Simulation summary

Task: estimate the HSE06 result for Al3 Cr1 (#139).
Answer: B0 90 GPa

Q: What does LDA give for Cl6 Cr1 Cs2 Pb1 (#225) (no spin)?
A: The DOS within ~0.4 eV of EF is 0.903 states/eV per atom.

Task: estimate the LMBJ result for Ag1 Ba2 Ga1 O4 (#123).
Answer: harmonic average of the effective mass of holes over crystal directions 0.845 m0

Task: estimate the HSE06 result for Cl5 Cs2 In1 (#123) (-1% uniaxial strain along [100]).
Answer: length of lattice vector c 5.215 angstrom, ρ 3.127 g/cm3, ⟨dNN⟩ 2.814 angstrom, distance from indium to the closest atom in its first coordination shell 2.487 angstrom, maximum first-shell bond length around indium 2.607 angstrom and average lateral strain 0.104 %

Q: What does PBEsol give for B1 Ga1 N2 (#115) (remark: without LO-TO splitting)?
A: The highest phonon wavenumber at q = 0 (without LO–TO splitting) is 933 cm^-1.

Task: estimate the PBEsol result for O6 Si2 Ti1 (#5) (+1.2% uniaxial strain along [010]).
Answer: atomic volume 14.9 A^3/atom

Task: estimate the r2SCAN+D3(BJ) result for Hf1 Te8 V1 Zr2 (#10).
Answer: length of lattice vector a 6.806 angstrom, b 3.903 angstrom, length of lattice vector c 13.29 angstrom, ρ 6.738 g/cm3, ⟨dNN⟩ 2.841 angstrom and angle between the a and c axes of the conventional cell 90.02 degrees

Task: estimate the GFN1-xTB (tight binding) result for Mo3 S4 Se2 (#8) (+1.5% biaxial strain in the (001) plane) (remark: doubtful: it relaxed to a cell whose proportions differ from the given one's by over 8%).
Answer: atomic volume 18.6 A^3/atom

Task: estimate the r2SCAN result for In1 Ta8 (#139).
Answer: atomic volume 18.4 A^3/atom

Q: What does optPBE-vdW give for Ca1 Cu1 (#194) (on the lattice of SrCu)?
A: The DOS within ~0.2 eV of EF is 0.605 states/eV per atom.

Task: estimate the r2SCAN result for A15 V3Ir (-1.2% biaxial strain in the (110) plane) (remark: doubtful).
Answer: DOS within ~0.2 eV of EF 0.603 states/eV per atom

Task: estimate the HSE06 result for Bi1 Na2 Rb1 (#63).
Answer: computed E_gap 0.00 eV

Q: What does r2SCAN+D3(BJ) give for C4H3BrN2 (#14)?
A: The lowest zone-center optical phonon frequency (negative if imaginary) is 24.80 cm^-1.

Q: What does PBEsol give for Al2 As1 Ge2 P1 Sr4 (#6)?
A: The median of the optical transition energies is 2.159 eV.

Task: estimate the BEEF-vdW result for Cd2 Mg3 S6 Zn1 (#115).
Answer: second-order elastic constant C13 47.44 GPa, second-order elastic constant C33 71.21 GPa, second-order elastic constant C44 28.86 GPa, Voigt-Reuss-Hill Poisson ratio ν_VRH 0.335, vL (polycrystal) 5.059 km s⁻¹ and transverse acoustic velocity vT in polycrystalline form 2.518 km s⁻¹

Task: estimate the PBEsol result for Zn7HgSe7Te (P3m1) (+2% uniaxial strain along [0001], other dimensions held).
Answer: elastic strain energy 3.161 meV atom⁻¹ and uniaxial tensile stress (negative in compression) 2.221 GPa

Task: estimate the PBEsol result for TaNbV2O6 (R3) (spins ferromagnetic).
Answer: formation enthalpy -2.37 eV atom⁻¹

Task: estimate the LDA result for CsVF6 (F-43m).
Answer: atomic volume 17.8 A^3/atom

Q: What does PBEsol give for InCuSSe (C2/m)?
A: The DOS within ~0.2 eV of EF is 0.060 states/eV per atom.

Task: estimate the PBEsol result for Ag3 Co6 Ru1 (#156).
Answer: DOS within ~0.2 eV of EF 0.776 states/eV per atom, spin polarization around the Fermi energy -34.15 % and largest local magnetic moment (spin contribution) 1.762 Bohr magnetons

Q: What does OFR2 give for C6 Mo2 Si3 Zr1 (#156)?
A: The DOS within ~0.4 eV of EF is 0.323 states/eV per atom.

Q: What does HSE06 give for HfZrSiO6 (I4mm)?
A: The computed E_gap is 1.83 eV.

Q: What does r2SCAN give for Ga1 Mg1 Ni2 (#225) (on the lattice of MgPd2Ga)?
A: The ⟨dNN⟩ is 2.684 angstrom and the average distance from the Ni site to its 8 nearest neighbors is 2.684 angstrom.

Q: What does HSE06 give for Cs2NaSbO4 (I-4) (at 0.5 GPa)?
A: The computed minimum direct energy gap is 4.544 eV.

Q: What does OFR2 give for Fe1 Si2 Ti1 (#225)?
A: The net spin moment is 0.57 μB/atom.

Task: estimate the HSE06+D3 result for C14H14Cl2HgN2O (#2) (remark: doubtful).
Answer: average electron effective mass 3.40 m0

Task: estimate the PBEsol result for Fe3 Sn1 (#221).
Answer: B0 173 GPa

Task: estimate the HSE06 result for Cu2 Hg1 S1 Se3 Sn1 (#38).
Answer: DOS within ~0.4 eV of EF 0.146 states/eV per atom

Task: estimate the r2SCAN+SOC result for As1 Lu2 Te1 (#164) (remark: doubtful: it includes the strain energy of another functional's geometry).
Answer: formation enthalpy -1.50 eV atom⁻¹

Task: estimate the PET-OMat-S+D3(BJ) (machine-learned potential) result for Cd3 Mg1 S2 Te2 (#25) (+1.6% biaxial strain in the (100) plane, other dimensions held).
Answer: elastic strain energy 4.769 meV atom⁻¹ and average in-plane normal stress (+ tensile, − compressive) 1.593 GPa

When WC (P-6m2) is measured, the volume is 10.38 Å³/atom (300 K, diffraction).
Q: What does PET-MAD-S 1.6 (machine-learned potential) give for hexagonal WC (P-6m2)?
A: The atomic volume is 10.5 A^3/atom.

Task: estimate the r2SCAN+D3(BJ) result for S1 Se1 Ta1 (#164) (on the lattice of ZrSeS).
Answer: ⟨dNN⟩ 2.583 angstrom and average distance from the Ta site to its 6 nearest neighbors 2.594 angstrom